Simulation summary

At the PET-OMAD-S (machine-learned potential) level, TaRuN2 [P321] shows a wavenumber of the lowest-lying optical phonon at the Brillouin zone centre (negative if imaginary) of -101.3 cm^-1.
At the DFT (LDA) level, CaNb2O6 [C2/m] shows a mean atomic volume of 13.4 Å³/atom. When CaNb2O6 (Pbcn) is measured, the volume is 12.41 Å³/atom (diffraction).